Calculated properties

Compound  Symmetry  Case  Theory  Remark  Calculated band gap [eV]  expt.
Au3SF2  Immm  -  PBEsol+D3(BJ)  -  0.00  -
HfRuCoAl intermetallic  F-43m  -  r2SCAN meta-GGA  doubtful: so small a gap may close between the k-points  0.03  -
β-TaNO  -  +2% biaxial strain in the (001) plane, other dimensions held  r2SCAN meta-GGA  -  2.32  unstrained TaNO (P21/c): band gap 2.5 eV
Nb2Ta2CN  P-3m1  -  HSE06 hybrid DFT  -  0.00  -
ordered Sc0.75Al0.25N  Cmmm  -  r²SCAN+D3(BJ)  -  0.67  -
BeCN2  I-42d  -  HSE06 hybrid DFT  -  5.79  -
Cd2Be2Se3S  Cm  on the lattice of Be2Zn2Se3S  WC  -  1.82  -
indium gallium aluminum antimonide (In2GaAlSb4)  P-4m2  -  DFT (PBEsol)  doubtful: the gap is so narrow that the bands may be crossed or inverted  0.06  -
Zn4SSe2Te  Pmm2  +2.4% shear strain between [100] and [010]  HSE06 hybrid DFT  -  1.99  -
Mg6Si2N  Fm-3m  -  HSE06 hybrid DFT  -  0.00  -
Ca2Pd3In  R-3m  -  r2SCAN meta-GGA  -  0.00  -
gallium tin telluride (Ga2SnTe)  I-42d  -  r²SCAN+SOC  doubtful: the gap is so narrow that the bands may be crossed or inverted  0.12  -
HfPtCu2 intermetallic  P4/mmm  -  BEEF-vdW  -  0.00  -
ScGaN2  P2/m  +2.4% biaxial strain in the (100) plane  LAK  -  1.82  -
tin sulfide (SnS2)  Fd-3m  -  HSE06 hybrid DFT  -  2.09  SnS2 (P-3m1): band gap 2.31 eV
lanthanum yttrium indium oxide (La3YIn4O12)  Pm  -  HSE06 hybrid DFT  -  4.30  -
barium magnesium fluoride (BaMgF4)  Cmcm  -  r²SCAN+D3(BJ)  -  8.16  BaMgF4 (Cmc21): optical gap 9.5 eV (absorption onset from transmission and excitation spectra)
NbTe2Br2  P-1  +4.5% biaxial strain in the (001) plane, other dimensions held  HSE06+D3(BJ)  -  1.20  -
silver mercury gallium telluride (AgHg2GaTe4)  I-42m  -2.4% biaxial strain in the (001) plane  HSEsol  -  0.55  -
potassium silver niobium oxide (K2AgNbO4)  I-4  -  HSE06 hybrid DFT  -  3.86  -
LiCsTeCl6  P312  at 6 GPa  HSE06 hybrid DFT  -  2.99  -
PSeCl  P2_1/m  -  DD-r²SCANH  -  1.12  -
Na3H2At  I4/mmm  -1% biaxial strain in the (001) plane  r2SCAN meta-GGA  -  3.90  -
iridium nitride (IrN2)  P2_1/c  -0.75% uniaxial strain along [100]  DFT-LDA  -  0.37  -